crystal, symmetry, system, functional, remark, result, measured
Ni3LiO4, C2/m, -, HSE06 hybrid DFT, without scattering by spins, lattice thermal conductivity along a at 300 K by the Boltzmann equation in HSE06 8.56 W/(m K); lattice thermal conductivity along b at 300 K by the Boltzmann equation in HSE06 10.00 W/(m K); lattice thermal conductivity along c at 300 K by the Boltzmann equation in HSE06 10.78 W/(m K); mean lattice thermal conductivity with one isotope of each element at 300 K by the Boltzmann equation in HSE06 9.80 W/(m K); lattice thermal conductivity in its best direction at 300 K by the Boltzmann equation in HSE06 11.11 W/(m K), -
SnPd5As, P4/mmm, -, r2SCAN meta-GGA, -, volume 16.3 Å³ per atom, -
Ge2TeSe, R3m, "temperature: 900, bands: hse06, doping: 19", "Boltzmann transport at a constant relaxation time (r²SCAN's bands fitted to HSE06's, with spin-orbit coupling)", -, Seebeck coefficient with 10¹⁹ holes per cm³ at 900 K from the bands alone 406 μV/K; conductivity mass with 10¹⁹ holes per cm³ at 900 K 0.29 mₑ; complexity factor with 10¹⁹ holes per cm³ at 900 K 6.9; peak power factor with holes at 900 K for 10 fs 88.3 μW/(cm K²); peak power factor with holes at 900 K for 10 fs along the best axis 94.1 μW/(cm K²); ratio of the best axis's peak power factor with holes at 900 K to the worst axis's at that doping 1.2, -
Fe17Tb2C2, C2/m, -, r2SCAN meta-GGA, -, density 7.94 g/cm³; energy above competing phases 50 meV/atom; states at Fermi level 0.48 per eV per atom, -
Al2GaN3, Cm, -, G0W0 with spin-orbit coupling, -, calculated band gap 5.26 eV, "Al2GaN3 (alloy, P63mc): band gap = 4.87 eV (film, optical transmittance and reflectance)"
Pt2AsSe, P-6m2, -, G0W0 from r²SCAN, -, lifetime of electrons at 2 eV by G0W0 6.8 fs; inelastic mean free path of electrons at 2 eV by G0W0 4.2 nm; inelastic mean free path of electrons at 5 eV by G0W0 1.5 nm; lifetime of holes at 2 eV by G0W0 6.7 fs; inelastic mean free path of holes at 2 eV by G0W0 3.0 nm, -
sulvanite Cu3NbTe4, P-43m, -, a fit to the RPA's screening (on r²SCAN's bands), -, inverse range of the screening 1.22 Å⁻¹, -
YLa2O3, P-3m1, -, r2SCAN meta-GGA, -, formation energy -3.09 eV per atom, -
Bi6La5Sr, C2/m, -, "r²SCAN+rVV10, with independent particles", -, film's extinction coefficient k at 193 nm 2.23; film's refractive index n at 193 nm 1.23, -
Au6Sr2Ge3, P-62m, (10-10) surface, r2SCAN meta-GGA, -, surface energy 0.73 J/m², -
tetragonal Ta5Si3, -, -, r²SCAN+rVV10, -, magnetic moment 0.00 μB per atom, -
Li2HfAs2, P-3m1, -, "r²SCAN+rVV10, from the Fermi surface", -, mean plasma frequency 0.95 eV, -
ilmenite-type NaNbO3, R-3, "temperature: 300, carriers: holes, doping: 19", AMSET in r²SCAN, -, mobility of holes at 300 K by AMSET 4 cm²/(V s); Seebeck coefficient with 10¹⁹ holes per cm³ at 300 K by AMSET 592 μV/K; peak power factor with holes at 300 K by AMSET 29.3 μW/(cm K²), -
AlZn2CuTe4, I-42m, -, "PBEsol, with HSE06's band energies", -, "acoustic phonons' share of the electrons' resistance, to the nearest 5% 5 %; momentum relaxation time of electrons 110 fs; electron mobility from full matrix elements, along the best axis 1300 cm²/(V s); size of the Seebeck coefficient with 10¹⁸ electrons per cm³, by that model 220 μV/K; electrons' density-of-states mass on HSE06's bands 0.14 mₑ; electron mobility in the basal plane, where the crystal is tetragonal, trigonal or hexagonal 1300 cm²/(V s)", -
SnPr4Te3, I4/mmm, -, r2SCAN meta-GGA, -, formation energy -1.56 eV per atom, -
CuAg2SbSe4, I-42m, -, Boltzmann equation in r²SCAN, -, "mean width of the phonons, as a share of their frequency, in r2SCAN at 300 K 8.9 %", -
SnCdSrSe4, Ama2, -, Boltzmann equation in r²SCAN+rVV10, -, "share of the lattice thermal conductivity that is tunnelling between modes at 300 K by the Boltzmann equation in r2SCAN 11.00 %; ratio of the best direction's lattice thermal conductivity to the worst's at 300 K by the Boltzmann equation in r2SCAN 1.51; lattice thermal conductivity in its worst direction at 300 K by the Boltzmann equation in r2SCAN 0.83 W/(m K); mean width of the phonons, as a share of their frequency, at 300 K by the Boltzmann equation in r2SCAN 2.60 %; mean lattice thermal conductivity at 300 K by the Boltzmann equation in r2SCAN 1.00 W/(m K); mean lattice thermal conductivity in r2SCAN with dispersion forces at 300 K in grains of 20 nm 0.498 W/(m K)", -
SnScNaO4, Pmc2_1, -, HSE06 hybrid DFT, -, calculated least direct gap 4.67 eV; calculated band gap with spin-orbit coupling 4.56 eV, -
Na2SrCl4, Cmcm, -, r2SCAN meta-GGA, -, density 2.63 g/cm³; energy above competing phases 26 meV/atom; cohesive energy 3.70 eV/atom, -
3R-FeCuO2, -, -, Boltzmann equation in r²SCAN+U, without scattering by spins, ratio of the lattice thermal conductivity in r2SCAN+U at 300 K in the best direction to that in the worst 1.9; lattice thermal conductivity in r2SCAN+U at 300 K in the worst direction 17.14 W/(m K); mean lattice thermal conductivity at 300 K by the Boltzmann equation in r2SCAN+U 22.28 W/(m K), thermal conductivity = 6 W/(m K) (304 K)
Cu3TbS3, R-3, -, "r²SCAN, of the electrons alone, at long wavelengths", -, birefringence 0.187; refractive index 2.990, -
GaSrN, P4/nmm, temperature: 100, HSE06 hybrid DFT, "without scattering by electrons; metallic, and in good metals electrons carry most of the heat; the lattice part leaves out scattering by electrons, so may be too high", lattice thermal conductivity in its best direction at 100 K by the Boltzmann equation in HSE06 11.95 W/(m K); mean lattice thermal conductivity with one isotope of each element at 100 K by the Boltzmann equation in HSE06 10.21 W/(m K); lattice thermal conductivity along a at 100 K by the Boltzmann equation in HSE06 11.95 W/(m K); lattice thermal conductivity along b at 100 K by the Boltzmann equation in HSE06 11.95 W/(m K); lattice thermal conductivity along c at 100 K by the Boltzmann equation in HSE06 5.91 W/(m K), -
Lu2PbTe4, P2/m, "temperature: 600, carriers: electrons, doping: 19", "AMSET, without screening, in r²SCAN with spin-orbit coupling", -, mobility of electrons at 600 K by AMSET 19 cm²/(V s); Seebeck coefficient with 10¹⁹ electrons per cm³ at 600 K by AMSET -410 μV/K; peak power factor with electrons at 600 K by AMSET 14.0 μW/(cm K²), -
CaAl2O4, P21/m, -, AMSET (on r²SCAN's bands), -, mobility of electrons in the photodiode 18.2 cm²/(V s); mobility of holes in the photodiode 24.0 cm²/(V s), -